Simulation summary

monoclinic ordered Mg0.5Zn0.5WO4 in P2, Cl substituting for O (site 2 of 4), 1 in 16 / GGA-PBEsol / theoretical widest gap in the density of states around EF: 2.949 eV / theoretical energy of the lowest unoccupied state relative to the highest occupied state: 0.000 eV
trigonal ordered CuIn0.5Ga0.5O2 in P-3m1, Pb substituting for Ga, 1 in 4 / DFT-LDA (remark: doubtful: it includes the strain energy of another functional's geometry) / energy of substitution: 2.80 eV
(11-20)-oriented trigonal Hg2MgSTe2 surface in P3m1, 4.5 Å film / HSE / electron affinity (EA): 3.50 eV
monoclinic ordered PtS0.5Se1.5 in Pm, 2D sheet, 1 layer / DFT-LDA (remark: doubtful) / valence band maximum below the vacuum level: 5.86 eV
cubic PdZr3Cu4 in Im-3m / EAM (force field) (remark: doubtful: the cell and its end members may not have kept one structure) / alloy formation enthalpy from the Pm-3m parent compounds CuZr and CuPd: -80.42 meV per atom
monoclinic ordered Mg1.5CdZn0.5BeS4 in P2 / r²SCAN / alloy formation enthalpy from the Cmm2 parent compounds Mg3Cd2Zn3S8 and Mg3Cd2Be3S8: -7.344 meV per atom
hexagonal Ti3S4 in P63/m / GGA-PBEsol / a: 9.385 angstrom / c-axis lattice parameter: 3.340 angstrom / mass per unit volume: 3.543 g cm⁻³ / average nearest-neighbor distance: 2.401 angstrom / minimum atomic pair distance r_min: 2.393 angstrom; vs experimental value: Ti3S4 (R-3m): density 3.82 g/cm³ (X-ray density, X-ray powder diffraction)
NiTiCl6 in R3, sheet, 1 layer / PBE+D3(BJ) / valence band maximum below the vacuum level: 6.95 eV
monoclinic Pd3Ti5Si8 in Pm / GGA-PBE / theoretical band gap Eg: 0.00 eV
(100)-oriented monoclinic ordered K0.8Na0.2Cl surface in C2/m, 12.8 Å film / GGA-PBE / E_surf: 0.33 J/m²
Al2InGa5As8 in Cm / r²SCAN / electron band mass: 0.07 m0
(010)-oriented orthorhombic ordered Hf0.5Ti0.5Si surface in Pmc21, 10.3 Å film / RPBE / theoretical band gap Eg: 0.00 eV
(10-10)-oriented GaN surface, 5.5 Å film / PET-MAD-S 1.6 (machine-learned potential) / E_surf: 1.68 J/m²
Ru, (10-10) film, about 12 Å thick / AM05 / DOS near EF (about ±0.2 eV): 1.197 states/eV per atom
rock-salt AgCl in Fm-3m, (001) surface, 11.2 Å film / GGA-PBE / valence band maximum below the vacuum level: 5.62 eV; vs experimental value: AgCl (Fm-3m): ionisation energy 6 eV (photoemission threshold)
HfZrSiGeO8 in I-4m2 / r²SCAN+rVV10 / theoretical band gap Eg: 5.21 eV
monoclinic MgCaO4 in P21/c / GGA-PBE / directionally averaged hole effective mass (harmonic mean): 1.984 m0
(11-20)-oriented rhombohedral ordered PbTe0.5S0.5 surface in R-3m, 8.7 Å film / GGA-PBE / theoretical minimum vertical band gap: 1.193 eV
(100)-oriented monoclinic Al6Cu surface in C2/m, 5.6 Å film / DFT-LDA / work function φ: 4.36 eV
orthorhombic NiPtGe in Pmmn / PET-OMat-S (machine-learned potential) / enthalpy of formation: -0.27 eV atom⁻¹
vacancy-ordered double perovskite Rb2SnCl6 in Fm-3m / SevenNet-0 (machine-learned potential) / volume per atom: 31.9 Å3/atom; vs experimental value: volume 28.94 Å³/atom (diffraction)
monoclinic BiInSbAsSeTe5 in Pm / PBEsol+D3(BJ) (remark: doubtful: it includes the strain energy of another functional's geometry) / enthalpy of formation: -0.15 eV atom⁻¹
tetragonal CdCsI2Br in P4/mmm / MACE-MPA-0 (machine-learned potential) / largest normal-mode wavenumber at the simulation cell's Brillouin-zone center: 141.0 cm-1
(001)-oriented monoclinic ordered Ge0.5Si0.5O2 surface in C2, 12.7 Å film / HSE06@PBE / theoretical minimum vertical band gap: 4.778 eV
monoclinic GeSiN2O in Cm, B substituting for Si, 1 in 6 / GGA-PBE / a: 5.610 angstrom / b-axis length: 9.064 angstrom / c-axis lattice parameter: 5.000 angstrom / average distance from the dopant site to its 4 nearest neighbors: 1.564 angstrom / relative change in volume per atom: -2.916 %
rutile (TiO2), (001) surface, 5.8 Å film / GGA-PBE / electron affinity (EA): 4.03 eV; vs experimental value: TiO2 (rutile, P42/mnm): electron affinity 3.9 eV (approximate)
tetragonal HfGeO4 in I41/a, N substituting for O, 1 in 16 / GGA-PBEsol / net spin magnetic moment per cell: 1 Bohr magnetons / largest local magnetic moment (spin contribution): 0.518 Bohr magnetons
MoTe2 in P21/m, sheet, 2 layers / r²SCAN+D3(BJ) / DOS near EF (about ±0.2 eV): 0.197 states/eV per atom
(010)-oriented orthorhombic Ta3CN2 surface in Amm2, 9.0 Å film / r²SCAN / work function φ: 4.63 eV
orthorhombic HfYC4 in Pmmm / PET-OMat-S (machine-learned potential) / enthalpy of formation: 0.25 eV atom⁻¹
(10-10)-oriented hexagonal MnRbBr3 surface in P63/mmc, 19.8 Å film / GGA-PBE / total magnetic moment per atom: 1.00 Bohr magnetons per atom
CoTe in P63/mmc, (11-20) surface, 5.9 Å film / GGA-PBEsol / DOS near EF (about ±0.4 eV): 1.085 states/eV per atom